DFT results

Within MACE-MPA-0 (machine-learned potential), a neutral C vacancy (next to 3 Mo and 3 Ti) in Ti2ZrMoC4 [R3m] (32-atom cell, from the pure elements) is found to have an energy of formation of -0.37 eV.
Within PET-OMat-S (machine-learned potential), BiNa$_{3}$K$_{3}$Sb [Cm] is found to have a B$_{0}$ of 13 GPa.
Ti$_{2}$CSb(11$\bar{2}$0) [R$\bar{3}$m] (6.4-Å-thick slab) was studied in PBEsol, where its workfunction equals 3.94 eV.
W substituting for Zr in Zr2Ir6B [P4/mmm] (1 in 8) was studied in r2SCAN+SOC, where its density of states within about 0.4 eV of the Fermi energy equals 0.394 states/eV per atom.
Within HSE06, Zr$_{\mathrm{La}}$ in Al$_{3}$IrLa [I4mm] (1 of 5 replaced) (remark: doubtful: it includes the strain energy of another functional's geometry) is found to have a substitutional energy of 0.92 eV.
Within r2SCAN, NiPS(100) [P2$_{1}$/c] (11.0-Å-thick slab) is found to have a density of states within about 0.2 eV of the Fermi energy of 0.645 states/eV per atom.
ZnMgS$_{2}$(010) [Pmc2$_{1}$] (20.3-Å-thick slab) was studied in r2SCAN+D3(BJ) (remark: doubtful: it includes the strain energy of another functional's geometry), where its surface energy per unit area equals 0.76 J/m^2.
CuAg [P4/mmm] was studied in r2SCAN, where its lattice parameter a equals 2.848 Å, its unit-cell parameter c equals 17.72 Å, its mass density equals 9.903 g/cm^3, its mean nearest-neighbour (NN) spacing equals 2.624 Å and its minimum nearest-neighbour distance equals 2.461 Å. Experiment gives CuAg (amorphous) a density of 9.75 g/cm³ (metallic glass).
AlCoGe(100) [P4/nmm] (9.7-Å-thick slab) was studied in LDA, where its density of states within about 0.2 eV of the Fermi energy equals 0.559 states/eV per atom and its largest local magnetic moment (spin contribution) equals 0.000 μ_B.
Within MS-PBEl, Cd$_{\mathrm{Cu}}$ in Al$_{3}$CuNiPt [P3m1] (1 of 6 replaced) is found to have a density of states within about 0.4 eV of the Fermi energy of 0.269 states/eV per atom.
Within r2SCAN+SOC, IrB(11$\bar{2}$0) [P$\bar{6}$m2] (13.6-Å-thick slab) is found to have a workfunction of 5.40 eV.
Within PBEsol, Te$_{\mathrm{Sc}}$ in thortveitite (Sc$_{2}$Si$_{2}$O$_{7}$) (1 of 8 replaced) is found to have a calculated energy gap between occupied and unoccupied states of 0.497 eV.
Au$_{\mathrm{Pd}}$ in PdCs$_{2}$Te$_{2}$ [Pbam] (1 of 8 replaced) was studied in HSE06, where its calculated largest E$_{g}$ near the Fermi energy equals 1.087 eV and its calculated energy gap between occupied and unoccupied states equals 0.000 eV.
A sheet of plumboselite (Pb3SeO5) [Cmc21] (1 layer) was studied in HLE16, where its IP equals 6.43 eV.
Within HSE06, neutral v$_{\mathrm{Ta}}$ (site 1 of 2) in V$_{2}$Ta$_{3}$N$_{5}$ [P$\bar{6}$m2] (periodic cell with 40 atoms) is found to have a density of states within about 0.4 eV of the Fermi energy of 0.120 states/eV per atom.
RuCs$_{2}$Cl$_{6}$ [Fm$\bar{3}$m] was studied in M06-SX, where its calculated energy gap between occupied and unoccupied states equals 2.103 eV and its largest local magnetic moment (spin contribution) equals 1.697 μ_B.
A neutral F interstitial in Cd6SSe3Te2 [Cm] (24-atom cell, from the pure elements) was studied in PBEsol, where its energy of formation equals -1.77 eV.
Within r2SCAN+D3(BJ), Sb4S3Se3 [Pmc21] is found to have a lattice parameter a of 3.907 Å, a b-axis lattice constant of 11.33 Å, a unit-cell parameter c of 11.61 Å, a mass density of 5.299 g/cm^3, a mean nearest-neighbour (NN) spacing of 2.583 Å and an avg. interlayer spacing of 5.803 Å.
In$_{4}$Sr$_{2}$Ba$_{3}$(10$\bar{1}$1) [P$\bar{3}$m1] (13.8-Å-thick slab) was studied in r2SCAN, where its mean nearest-neighbour (NN) spacing equals 3.437 Å, its film thickness measured between the outermost atomic centers equals 14.37 Å and its minimum nearest-neighbour distance equals 3.182 Å.
Br$_{\mathrm{Te}}$ (site 2 of 2) in WNbSe$_{3}$Te [P3m1] (1 of 6 replaced) was studied in HSE06 (remark: doubtful: it includes the strain energy of another functional's geometry), where its substitutional energy equals 0.37 eV.
Within LDA, V substituting for Zn (site 2 of 4) in Cd3HgZn4Te8 [R3m] (1 in 12) (remark: doubtful: it includes the strain energy of another functional's geometry) is found to have a substitutional energy of 1.82 eV.
Neutral V$_{\mathrm{O}}$ in MoCaO$_{4}$ [I4$_{1}$/amd] (periodic cell with 48 atoms) was studied in DD-RSH-CAM (remark: doubtful), where its calculated largest E$_{g}$ near the Fermi energy equals 3.937 eV. In experiments on undoped MoCaO4 (I41/a), the band gap is 3.87 eV (powder, optical band gap).
Pt$_{\mathrm{Mn}}$ in B2 MnNi [Pm$\bar{3}$m] (1 of 16 replaced) was studied in PBEsol, where its substitutional energy equals -0.81 eV.
Within r2SCAN, Ag$_{2}$TeS(100) [Cmc2$_{1}$] (11.1-Å-thick slab) is found to have a calculated band gap of 0.59 eV.
InTi$_{2}$N MAX phase(10$\bar{1}$0) (10.6-Å-thick slab) was studied in r2SCAN+SOC (remark: doubtful: it includes the strain energy of another functional's geometry), where its surface energy per unit area equals 2.30 J/m^2.
Within r2SCAN, InLiSi$_{2}$O$_{6}$ pyroxene(001) (10.1-Å-thick slab) is found to have a surface energy per unit area of 1.45 J/m^2.
Within HSEsol, Zn$_{2}$MgS$_{2}$Se(010) [Imm2] (11.8-Å-thick slab) is found to have a calculated minimum direct band gap of 3.167 eV.
Al$_{3}$RhLa$_{3}$Ge$_{2}$(10$\bar{1}$0) [P$\bar{6}$2m] (18.7-Å-thick slab) was studied in HSE06, where its workfunction equals 2.64 eV.
CdSn4Te5 [I4/m] was studied in HSE06 (remark: doubtful), where its density of states within about 0.4 eV of the Fermi energy equals 0.131 states/eV per atom.
Neutral V$_{\mathrm{Rh}}$ in RhLaSi$_{3}$ [I4mm] (25-atom cell, chemical potentials of the pure elements) was studied in PBEsol, where its energy of formation equals 3.53 eV.
Within PBEsol, RuCeSi$_{3}$(100) [I4mm] (4.1-Å-thick slab) is found to have a workfunction of 4.37 eV.
GaIn$_{3}$P$_{3}$Sb(010) [Amm2] (12.5-Å-thick slab) was studied in HISS, where its IP equals 5.02 eV.